First-principles data

compound, space group, case, theory, remark, theoretical band gap [eV], experiment
AuCu3, I4/mmm, +1.5% uniaxial strain along [001], HLE17, -, 0.00, "unstrained AuCu3 (Fm-3m): band gap = 0 eV (a metal, no gap)"
O1 Ti6, No. 163, (10-10) plane strained biaxially by +3.6%, r²SCAN, -, 0.00, -
Ga1 Hf2 N1, No. 166, "under uniaxial strain of -1.5% in the [11-20] direction, other dimensions fixed", PBEsol, -, 0.00, -
MgBe3SeTe3, Amm2, -, HSE06, -, 2.25, -
F1 Ge1 K1 O3 Sr1, No. 187, -, SCAN, -, 3.18, -
Zr3W2, I4/mmm, +1.6% uniaxial strain along [001], OFR2, -, 0.00, -
Pb7 S6 Se2 Sn1, No. 10, (100) plane strained biaxially by +1.5%, PBE0, "doubtful: the k-points may have missed a band edge, or a crossing of bands", 1.17, -
ordered MoS0.5Se1.5, No. 156, (0001) plane strained biaxially by +1.5%, GLLB-SC, -, 0.77, -
ordered Mg1.5Zn0.5PbS2Se, No. 1, (001) plane strained biaxially by +1.5%, HSE06, -, 2.62, -
Br, C2/m, -, HSE06+D3(BJ), -, 1.68, -
Cu3 Pd5, No. 123, -, PBEsol, -, 0.00, -
Cs4 Ni1 Pt1 Se4, No. 8, -, TASK, -, 1.05, -
Bi2 Sb4 Se1 Te8, No. 156, applied [1-100]–[11-20] shear of +4.5%, PBE0, -, 0.91, -
dimagnesium tricarbide (Mg2C3), No. 58, pressure: 12 GPa, B3LYP, -, 2.87, -
Sc2 Se1 Te2, No. 71, -, HSE06, doubtful, 0.33, -
ordered In0.4Ga0.4Al0.2Sb, No. 20, (001) plane strained biaxially by +1%, SCAN0, -, 1.08, -
C5 Fe1 O5, No. 15, -, rVV10, -, 3.35, -
β-CuCNS, No. 186, -, GLLB-SC, -, 3.39, band gap = 3.6 eV
ordered Cs0.5Rb0.5CaSb, No. 99, -, vdW-DF3-opt1, -, 1.44, -
Co2 Mn1 Ti1, No. 123, -, MS0, doubtful, 0.00, -
AgSeO2F, P21/m, -, vdW-DF-cx, -, 1.51, -
Mo2Co, I4/mcm, -, WC, -, 0.00, -
As2 In7 N3 Sb2, No. 1, -, PBEsol+D3, -, 0.00, -
Pd3 W1, No. 223, -, r²SCAN, -, 0.00, -